First-principles data

rock-salt ScS by phonons alone in r2SCAN, at 300 K => electron mean free path λ at 300 K (r2SCAN, with any SOC correction) 2.8 nm, resistivity due to electron-phonon scattering at 300 K 31.75 μΩ cm [experimental value: resistivity 20 μΩ cm (300 K)]
LiMgPdSn in #216 by the Boltzmann equation for a metal (on r2SCAN's electron-phonon coupling, with PBEsol's spin-orbit correction) => electron mean free path λ at 300 K (r2SCAN, with any SOC correction) 14.8 nm, resistivity due to electron-phonon scattering at 300 K 8.62 μΩ cm, ρ(300 K) for 8 nm × 8 nm wire (r2SCAN, SOC-corrected where applicable) 21.6 μΩ cm, Drude relaxation time at 300 K (r2SCAN, with any spin-orbit correction) 13.6 fs, resistivity anisotropy ρ_max/ρ_min (r2SCAN, with any spin-orbit correction) 1.00, minimum over directions of the phonon-limited resistivity ρ at 300 K (r2SCAN, with SOC correction if any) 8.62 μΩ cm